{"compound": "tetragonal CsHf2Ti4GaSi9Te2", "space_group": "P-4m2", "method": "DFT (r2SCAN)", "magnetic moment [μB/atom]": 0.0}
{"compound": "monoclinic Li7MgScHf6N12", "space_group": "C2", "method": "DFT (r2SCAN)", "shear modulus [GPa]": 134, "E-modulus [GPa]": 316}
{"compound": "monoclinic YBi2ScO8", "space_group": "C2/c", "method": "DD-r2SCANH with spin-orbit coupling", "excess of the smallest direct bandgap over the fundamental bandgap at the DD-r2SCANH level [eV]": 0.02}
{"compound": "tetragonal Li3AgIn4S8", "space_group": "P-4", "method": "DFT (r2SCAN)", "atomic volume [A^3/atom]": 23}
{"compound": "Ti2Te3", "space_group": "Cm", "method": "DFT (PBEsol)", "shear modulus [GPa]": 38, "E-modulus [GPa]": 94}
{"compound": "tetragonal Pt9ZnAl17", "space_group": "I-4m2", "method": "DFT (r2SCAN)", "shear modulus [GPa]": 41, "E-modulus [GPa]": 113}
{"compound": "La6WO12", "space_group": "R-3", "method": "hybrid DFT (HSE06)", "theoretical minimum direct band gap [eV]": 4.62}
{"compound": "Sr3(BO3)As", "space_group": "P63/mmc", "method": "DFT (r2SCAN)", "shear modulus [GPa]": 41, "E-modulus [GPa]": 100}
{"compound": "Zn2Be2Se3S", "space_group": "C2", "method": "DFT (r2SCAN)", "shear modulus [GPa]": 43, "E-modulus [GPa]": 109}
{"compound": "trigonal Na2Li7As3", "space_group": "P-3m1", "method": "hybrid DFT (HSE06)", "theoretical minimum direct band gap [eV]": 2.62, "theoretical SOC-corrected band gap [eV]": 1.65}
{"compound": "zircon LuVO4", "measured": "density 6.23 g/cm³ (zircon type)", "method": "DFT (r2SCAN)", "ρ [g/cm3]": 6.29, "decomposition energy ΔEd (compound minus competing phases) [meV per atom]": -195, "cohesive energy per atom [eV per atom]": 6.64}
{"compound": "orthorhombic SiPSe", "space_group": "Pnna", "method": "r2SCAN+rVV10", "incompressibility [GPa]": 29}
{"compound": "tetragonal BaSr3Bi2O", "space_group": "I4mm", "method": "r2SCAN+rVV10", "atomic volume [A^3/atom]": 33}
{"compound": "monoclinic Sn(PO4)(OH)·H2O", "space_group": "P21/c", "method": "DFT (r2SCAN)", "shear modulus [GPa]": 35, "E-modulus [GPa]": 89}
{"compound": "triclinic Bi4O7", "space_group": "P-1", "measured": "band gap 1.82 eV (powder, UV-vis diffuse reflectance)", "method": "hybrid DFT (HSE06)", "theoretical band gap [eV]": 2.2}
{"compound": "orthorhombic SrScSbS4", "space_group": "Pnma", "method": "a learned potential, on a structure that the potential relaxed and DFT didn't", "MLIP-relaxed volume (no DFT relaxation) [A^3/atom]": 22.58, "E_f (MLIP energy and geometry, not DFT-relaxed) [eV per atom]": -1.598, "MLP-predicted formation energy with respect to competing phases for a structure relaxed by the MLP only, without DFT [meV per atom]": 47}
{"compound": "monoclinic CuNbF8", "space_group": "P2/c", "method": "r2SCAN+rVV10", "ρ [g/cm3]": 4.05, "decomposition energy ΔEd (compound minus competing phases) [meV per atom]": 28, "cohesive energy per atom [eV per atom]": 4.47}
{"compound": "hexagonal Mg2Cr3N5", "space_group": "P63/mmc", "method": "DFT (r2SCAN)", "magnetic moment [μB/atom]": 0.0}
{"compound": "monoclinic Ca2PbBiMn5AlO16", "space_group": "Pm", "method": "r2SCAN+U+rVV10", "theoretical minimum direct band gap [eV]": 1.47}
{"compound": "hexagonal HfNi2Zn3", "space_group": "P6/mmm", "method": "DFT (r2SCAN)", "ρ [g/cm3]": 9.86, "decomposition energy ΔEd (compound minus competing phases) [meV per atom]": 13, "cohesive energy per atom [eV per atom]": 3.67, "D(EF) [per eV per atom]": 0.69}
{"compound": "monoclinic Sr10As2Se7", "space_group": "C2/m", "method": "DFT (r2SCAN)", "atomic volume [A^3/atom]": 32}
{"compound": "MnGa4", "space_group": "Im-3m", "system": "(411) surface", "method": "DFT (r2SCAN)", "surface formation energy [J m⁻²]": 1.2}
{"compound": "hexagonal Mg32TeSe25S6", "space_group": "P-6m2", "method": "DFT (PBEsol)", "shear modulus [GPa]": 36, "E-modulus [GPa]": 91}
{"compound": "rhombohedral MgMoN2", "space_group": "R3m", "method": "hybrid DFT (HSE06)", "theoretical band gap [eV]": 1.1}
{"compound": "trigonal BaCu2SnSe4", "space_group": "P3121", "method": "r2SCAN+rVV10", "incompressibility [GPa]": 50}
{"compound": "monoclinic Cs4LiAg3Te2S2", "space_group": "P2", "method": "r2SCAN with spin-orbit coupling", "VBM spin splitting (r2SCAN) [meV]": 0.000, "coefficient of the k-linear term in the valence-band-edge spin splitting calculated with r2SCAN [eV Å]": 0.08, "Rashba character of the spin texture around the valence band maximum in r²SCAN [%]": 11, "r2SCAN share of the spin texture along one axis near the VBM [%]": 92, "r2SCAN overall share of valence-band-edge spins along a single axis [%]": 92}
{"compound": "monoclinic MoPt2", "space_group": "P2/m", "method": "DFT (r2SCAN)", "ρ [g/cm3]": 17.69, "decomposition energy ΔEd (compound minus competing phases) [meV per atom]": 123, "cohesive energy per atom [eV per atom]": 5.93, "D(EF) [per eV per atom]": 0.84}
{"compound": "tetragonal ordered Ga0.5Al0.5P", "space_group": "P-4m2", "method": "HSE06 with spin-orbit coupling where it matters, at 300 K", "hole density-of-states effective mass (HSE06) [m0]": 0.96}
{"compound": "orthorhombic Cd5Ga6O14(110) surface", "space_group": "Cmc21", "method": "DFT (r2SCAN)", "adsorption energy of Cl from the exchange-correlation functional chosen for this run [eV]": 0.34}
{"compound": "I-Cu2WS4(001) surface", "method": "DFT (r2SCAN)", "ionisation energy [eV]": 5.9}
{"compound": "orthorhombic PtSn3O8(010) surface", "space_group": "Pmn21", "method": "r2SCAN+rVV10", "ionisation energy [eV]": 7.2}
{"compound": "Au2GeP3", "space_group": "Pc", "method": "DFT (r2SCAN)", "atomic volume [A^3/atom]": 19}